First-principles data

compound  space group  case  theory  result  measured
tetragonal Na4(CN)2(CN2)  I-42d  -  r2SCAN  formation enthalpy -0.35 eV atom⁻¹  -
ZrNb2C3  P63/mmc  -  r2SCAN  net magnetization 0.00 Bohr magnetons per atom  -
tetragonal Li4ScTi3O8  P-4m2  -  r2SCAN  minimum plasma energy over polarizations 0.21 eV; intermediate-to-maximum principal plasma frequency ratio 1; planar-surface α_s 51 %; luminous transmittance in daylight (10 nm film) 74 %; −Re(ε)/Im(ε) at a wavelength of 633 nm 0.00; reflectivity at 633 nm 49 %  -
monoclinic Ga2Ge2O7  P2/m  -  r2SCAN  V/N 10.1 Å³/atom  -
Th3P4-type Th3Sb4  -  temperature: 600, bands: hse06, carriers: electrons, doping: 19  AMSET without the carriers' screening of phonons (r2SCAN's bands fitted to HSE06's, with spin-orbit coupling)  S (AMSET, n_e = 10¹⁹ cm⁻³, T = 600 K) -52 uV/K; maximum n-type power factor at 600 K (AMSET) 32.9 μW/(cm K²); AMSET power factor at 600 K and optimal electron doping along the most favourable axis 32.9 μW/(cm K²); n-type power factor anisotropy at 600 K (AMSET, best-axis peak over worst-axis value at the same doping) 1.0; maximum figure of merit zT under electron doping at 600 K using an assumed lattice thermal conductivity 0.45  -
rhombohedral B2O3NH3  R3  -  r2SCAN, static, by perturbation theory  static Kurtz–Perry effective NLO coefficient d_KP 1.33 pm/V; maximum static SHG coefficient for parallel polarizations 2.38 pm/V  -
tetragonal YCo2B2  I4/mmm  -  PBEsol  V/N 11.4 Å³/atom  volume = 11.84 Å³/atom (diffraction)
trigonal Y4Si12O5  P-3m1  -  r2SCAN  formation enthalpy -1.57 eV atom⁻¹  -
Ca5Ge2N6  C2/m  -  r2SCAN  net magnetization 0.00 Bohr magnetons per atom  -
hexagonal WO2  P63/mmc  -  r2SCAN+D4  shear modulus of elasticity 64 GPa; Young's modulus 161 GPa  -
orthorhombic Sc3TcC4  Immm  -  linear response in r2SCAN  electron-phonon coupling parameter λ_el-ph 0.37  -
trigonal BeSeO4  P3121  -  Boltzmann equation in r2SCAN+rVV10  wave-like tunneling fraction of the lattice thermal conductivity at 300 K from the Boltzmann transport equation with r2SCAN 5.62 %; lattice thermal conductivity anisotropy ratio κ_max/κ_min at 300 K (BTE, r2SCAN) 1.88; minimum principal component of κ_ph(300 K) from the BTE at the r²SCAN level 5.15 W/m·K; mean relative phonon linewidth at 300 K (BTE, r2SCAN) 1.49 %; average lattice thermal conductivity at 300 K (r2SCAN+rVV10) 6.7 W/m·K  -
tetragonal ZnSb2  P41212  -  HSEsol  computed band gap 1.34 eV  -
tetragonal Li5Sc4TaIr4HgSn5  I-4  -  r2SCAN  net magnetization 0.00 Bohr magnetons per atom  -
orthorhombic Zn(NH2)F  Pna21  -  r2SCAN  formation enthalpy -1.05 eV atom⁻¹  -
tetragonal ordered Hf0.75Ti0.25NiGe  I-42m  (100) facet, no spin  r2SCAN  surface energy σ 2.25 J/m²  -
Pd2In2Ga  P-3m1  (10-10) surface  r2SCAN  surface energy σ 1.05 J/m²  -
rhombohedral Mg2Rh3Sb  R-3m  -  PBEsol  mass per unit volume 7.77 g/cc; energy relative to competing phases 216 meV/atom; density of states at the Fermi level 0.63 per eV per atom  -
arsenolite (As4O6)  Fd-3m  -  HSE06+D3  computed band gap 5.42 eV  band gap = 4.0 eV (senarmontite type)
monoclinic CoGe  C2/m  -  PBEsol  mass per unit volume 8.52 g/cc; energy relative to competing phases 13 meV/atom; density of states at the Fermi level 0.55 per eV per atom  density = 8.24 g/cm³ (Ni3Sn4 type, pycnometric)
orthorhombic ordered MgTe0.75S0.25  Pmm2  -  DD-r2SCANH with spin-orbit coupling  E_g^dir − E_g (DD-r2SCANH) 0.00 eV  -
tetragonal Ag2ZnGeTe4  I-4  -  r2SCAN  mass per unit volume 5.87 g/cc; energy relative to competing phases -11 meV/atom; cohesive energy E_c 2.74 eV atom⁻¹  -
cubic PtGe2  Fm-3m  -  r2SCAN  current spin polarization P (majority minus minority) 0.00 %; minimum plasma energy ħω_p over all directions 6.27 eV; largest principal value of the plasma frequency tensor 6.27 eV; resistivity scaling figure of merit ρ_0 × λ 11.4 10⁻¹⁶ Ω m²; ρλ along the best axis 11.4 10⁻¹⁶ Ω m²; resistivity times electron mean free path along the axis where the product is largest 11.4 10⁻¹⁶ Ω m²  -
Li4Cu2O  P4/nmm  (113) surface  r2SCAN  surface energy σ 0.49 J/m²  -